PBEsol run on GaMnPd₂ (space group Fm3̄m, #225), P = 20 GPa finished: net magnetic moment μ = 1.00 μB/atom
HISS run on Cr2CdC (space group R3m) (remark: doubtful: the cell isn't fully relaxed) finished: density of states within about 0.2 eV of the Fermi energy = 0.264 states/eV per atom, spin polarization near the Fermi level = -31.54 %, maximum atom-resolved spin moment = 3.132 μ_B
WC run on OsCoBa₂O₆ (space group P4/mmm, #123), ordering with P4/mmm symmetry, 33% of pairs unlike (remark: doubtful: it includes the strain energy of another functional's geometry) finished: relative energy vs. Fm3̄m ordering = 35.26 meV/atom
PET-OMat-S (machine-learned potential) run on ordered AgInS₁.₅Te₀.₅ (space group C2, #5) finished: volume per atom = 27.4 A^3/atom
r2SCAN run on MnCoY₂CSi₂ (space group Cm, #8), -1% uniaxial strain parallel to [001] finished: density of states within about 0.2 eV of the Fermi energy = 0.417 states/eV per atom, energy relative to the unstrained structure = 0.868 meV/atom, uniaxial stress (+ tensile, − compressive) = -1.985 GPa
r2SCAN run on Si₇GeSn₆ (space group Imm2, #44), P = 2 GPa finished: volume per atom = 25.5 A^3/atom
PBEsol run on Y₂S₃ (space group P2₁/m, #11) finished: Voigt–Reuss–Hill shear modulus = 29.27 GPa, E_VRH = 76.27 GPa, Poisson's ratio (Voigt–Reuss–Hill average) = 0.303, speed of sound (longitudinal, polycrystalline) = 5.211 km/s, polycrystalline shear wave velocity = 2.772 km/s
r2SCAN run on VCu₂Te₃Se (space group Cm, #8) finished: density of states within about 0.2 eV of the Fermi energy = 0.606 states/eV per atom
SevenNet-l3i5 (machine-learned potential) run on Y₃Si₂C₂ (space group I4/mmm, #139) finished: formation enthalpy = -0.49 eV atom⁻¹
MS1 run on Ni₄ZrS₄ (space group I4̄2m, #121) finished: volume per atom = 16.7 A^3/atom
mBEEF run on Al5Ga3P4As4 (space group P1) finished: density of states within about 0.4 eV of the Fermi energy = 0.280 states/eV per atom
r2SCAN run on SrB₆ (space group Pm3̄m, #221) (remark: doubtful: the gap is so narrow that the bands may be crossed or inverted) finished: theoretical direct band gap = 0.040 eV; vs experiment: band gap = 1.0 eV (cubic hexaboride (CaB6 type), 20 K, ARPES)